Computed values

Task: estimate the PET-OMAD-S (machine-learned potential) result for intermetallic TiRu₂ (P6̄m2, #187).
Answer: lowest zone-centre optic mode frequency (negative when imaginary) -56.26 cm-1

Q: What does DFT (r2SCAN) give for intermetallic Ta₃Mo₄ (R3̄m, #166)?
A: The resistivity ρ at 300 K is 5.2 micro-ohm cm.

Task: estimate the r2SCAN+D3(BJ) result for HfZrTiS₆ (hafnium zirconium titanium sulfide) (P3m1, #156) (-0.75% uniaxial strain parallel to [112̄0]).
Answer: E_strained − E_unstrained 0.537 meV/atom and tension-positive uniaxial stress -1.079 GPa

Q: What does optB86b-vdW give for intermetallic NbRu₇ (P6̄m2, #187)?
A: The atomic volume is 14.0 Å^3/atom.

Q: What does DFT (r2SCAN) give for MgLaNi₂P₂ (magnesium lanthanum nickel phosphide) (P3̄m1, #164) (-1.5% (112̄0) biaxial strain)?
A: The electronic density of states near the Fermi level (within about 0.2 eV) is 0.455 states/eV per atom, the E_strained − E_unstrained is 4.796 meV/atom and the average in-plane normal stress (+ tensile, − compressive) is -3.372 GPa.

In the lab, HfSiO4 (I41/amd) shows a thermal conductivity of 11 W/(m K) (polycrystal, 295 K) and a thermal conductivity of 13.3 W/(m K) (polycrystal, 97.6% dense, 303 K, laser flash and hot disk).
Task: estimate the DFT (r2SCAN) result for hafnium silicate (P4̄2₁m, #113) (remark: doubtful: two programs disagree under PBEsol).
Answer: average lattice thermal conductivity at 300 K 5.758 W/m-K, lattice thermal conductivity perpendicular to the c axis at 300 K 5.824 W/m-K, κ_ph ∥ c at 300 K 5.625 W/m-K and isotopically pure lattice thermal conductivity κ_pure at 300 K, averaged over x, y and z 5.771 W/m-K

Task: estimate the r2SCAN+rVV10 result for ZrGe2S5Te (Cm).
Answer: ρ 4.121 g/cm3, mean nearest-neighbour distance 2.358 angstrom, unit cell dimension a 6.603 angstrom, unit cell dimension b 10.62 angstrom, length of lattice vector c 6.040 angstrom and lattice parameter β (conventional cell) 93.65 degrees

Task: estimate the DFT-PBEsol result for BaSrCuAs₂ (barium strontium copper arsenide) (Cmc2₁, #36) (+3% shear deformation between [001] and [010]).
Answer: lowest zone-centre optic mode frequency (negative when imaginary) 52.57 cm-1

Q: What does HSE03 give for intermetallic CuAl (P4/mmm, #123) (remark: doubtful: this method may have relaxed the cell to another structure than the given one)?
A: The electronic density of states near the Fermi level (within about 0.2 eV) is 0.217 states/eV per atom and the average v_F is 11.83 10⁵ m/s.

Task: estimate the optB88-vdW result for SnTlAgClF₅ (P1, #1).
Answer: electron effective mass m* 0.95 m_0

Q: What does hybrid DFT (HSE06) give for intermetallic MgZrRu₄ (F4̄3m, #216) (+1% (001) biaxial strain)?
A: The lowest zone-centre optic mode frequency (negative when imaginary) is -37.08 cm-1.

Experiment gives Ca3N2 (β, pseudohexagonal) a density of 2.67 g/cm³ (theoretical density).
Q: What does DFT (r2SCAN) give for calcium nitride (P3̄m1, #164)?
A: The unit cell dimension a is 3.896 angstrom, the length of lattice vector c is 6.560 angstrom, the ρ is 2.855 g/cm3 and the mean nearest-neighbour distance is 2.425 angstrom.